C5FeO5 (C2/c, monoclinic), pressurized to 1 GPa by rVV10 -> atomic volume 14.1 Å³/atom; vs measured: C5FeO5 (C2/c) at ambient pressure: volume = 16.01 Å³/atom (diffraction)